DFT results

CsTlNi$_2$Cr$_3$O$_{12}$ (space group #198)
functional: r2SCAN+U
B$_0$: 55 GPa

Li$_2$PbSnBi$_4$Sb$_2$ (space group #160)
functional: r2SCAN+rVV10
B$_0$: 34 GPa

nickel chromate (space group #63)
functional: r2SCAN+U
B$_0$: 85 GPa

In3O4 (space group Fd-3m)
functional: DFT (r2SCAN)
B$_0$: 142 GPa

Lu$_2$PtO$_2$ (space group #164)
functional: r2SCAN+rVV10
B$_0$: 143 GPa

PrVO4 (space group P21/c)
functional: r2SCAN+U
B$_0$: 111 GPa

antiperovskite Y$_3$AlC
functional: DFT (r2SCAN)
B$_0$: 84 GPa

TiNi$_4$Be$_8$ (space group #139)
functional: DFT (r2SCAN)
B$_0$: 165 GPa

aluminum arsenate (space group #2)
functional: DFT (r2SCAN)
B$_0$: 242 GPa
observed: AlAsO4 (trigonal, P3121): bulk modulus 36 GPa

TaFe$_6$Ge$_6$ (space group #191)
functional: DFT (r2SCAN)
B$_0$: 148 GPa

Li$_2$CuIn$_2$AlTe$_6$ (space group #122)
functional: DFT (r2SCAN)
B$_0$: 35 GPa

Li$_3$Ca$_2$N$_2$ (space group #166)
functional: DFT (r2SCAN)
B$_0$: 40 GPa

Cs$_2$ScRe(CN)$_6$ (space group #225)
functional: r2SCAN+rVV10
B$_0$: 78 GPa

Bi$_2$CuI$_7$ (space group #1)
functional: r2SCAN+rVV10
B$_0$: 18 GPa

calcium orthostannate (space group #61)
functional: DFT (r2SCAN)
B$_0$: 133 GPa
observed: Ca2SnO4 (orthorhombic Pb2PtO4-type, Pbam): bulk modulus 125 GPa (300 K, high-pressure synchrotron powder XRD)

Cu$_3$Ga$_3$Al (space group #164)
functional: DFT (PBEsol)
B$_0$: 102 GPa

AgIn$_2$AsTe$_2$ (space group #119)
functional: r2SCAN+rVV10
B$_0$: 49 GPa

LaAlN$_2$ (space group #19)
functional: DFT (PBEsol)
B$_0$: 143 GPa

HfTiNb2 (space group F-43m)
functional: DFT (PBEsol)
B$_0$: 141 GPa

TiNb$_2$SbTe$_6$ (space group #42)
functional: DFT (r2SCAN)
B$_0$: 90 GPa

C54 titanium disilicide (space group #70)
functional: DFT (r2SCAN)
B$_0$: 149 GPa
observed: bulk modulus 148.9 GPa (single crystal, Hill average of Nakamura's measured elastic constants)

Zr4CN3 (space group P63/mmc)
functional: DFT (r2SCAN)
B$_0$: 249 GPa

TlSb2O6 (space group P42/mnm)
functional: DFT (r2SCAN)
B$_0$: 173 GPa

AlCrP$_2$O$_2$N$_4$ (space group #2)
functional: DFT (r2SCAN)
B$_0$: 244 GPa

Hf$_8$Tl$_3$PbC$_4$ (space group #166)
functional: DFT (r2SCAN)
B$_0$: 136 GPa

Be$_3$TeO$_6$ (space group #148)
functional: DFT (r2SCAN)
B$_0$: 84 GPa

niobium monoxide (space group #221)
functional: DFT (r2SCAN)
B$_0$: 260 GPa

mercury sulfide (space group #15)
functional: r2SCAN+rVV10
B$_0$: 27 GPa
observed: HgS (phase not stated): bulk modulus 68.6 GPa

CaPtO$_3$ (space group #148)
functional: DFT (r2SCAN)
B$_0$: 150 GPa

MnNiAs (space group F-43m)
functional: DFT (r2SCAN)
B$_0$: 128 GPa

NaAu (space group P63/mmc)
functional: r2SCAN+rVV10
B$_0$: 36 GPa

Mg$_4$Cu$_4$InSn$_3$ (space group #215)
functional: DFT (r2SCAN)
B$_0$: 71 GPa